Q: What does PBE0@PBE give for ferroelectric orthorhombic HfO2?
A: The theoretical E_gap is 7.03 eV.
When HfO2 (phase not stated) is measured, the band gap is 5.68 eV.

Task: estimate the GW (G₀W₀@LDA) result for wurtzite AlSb (biaxial ε_∥ = +0.75%, (0001) plane).
Answer: theoretical E_gap 1.25 eV
Experimentally, unstrained AlSb (phase not stated) has a band gap of 1.6 eV (indirect, approximate absorption edge, optical absorption).

Task: estimate the r2SCAN+rVV10 result for ordered SnS0.25Se0.5Te0.25 in Pm, No. 6 (keeping the Ge4SSe2Te lattice).
Answer: theoretical E_gap 0.00 eV

Q: What does r2SCAN0 give for ordered Mg0.5Zn0.5O in P3m1, No. 156 (P3m1 configuration, 17% heteroatomic pairs)?
A: The theoretical E_gap is 4.21 eV.
In the lab, Mg0.5Zn0.5O (alloy, P63mc) shows a band gap of 4.5 eV (film).

Task: estimate the HSE06@PBE result for Br1 S1 Sb1 in Pnma, No. 62.
Answer: theoretical E_gap 2.28 eV
As measured, it has an optical gap of 2.2 eV (approximate, light absorption).

Task: estimate the DFT (LDA) result for Ag2 O4 Pb1 Si1 in P-3m1, No. 164 (at a pressure of 4 GPa).
Answer: theoretical E_gap 0.00 eV

Task: estimate the DFT (PBEsol) result for ordered Sc0.5Ga0.5N in R-3m, No. 166 (keeping the ScAlN2 lattice).
Answer: theoretical E_gap 1.30 eV

Q: What does vdW-DF-cx give for 3C-SiC in F-43m (+3% uniaxial strain along [110], other dimensions held)?
A: The theoretical E_gap is 1.12 eV.
When unstrained SiC (β, sphalerite, F-43m) is measured, the band gap is 2.3 eV (298 K).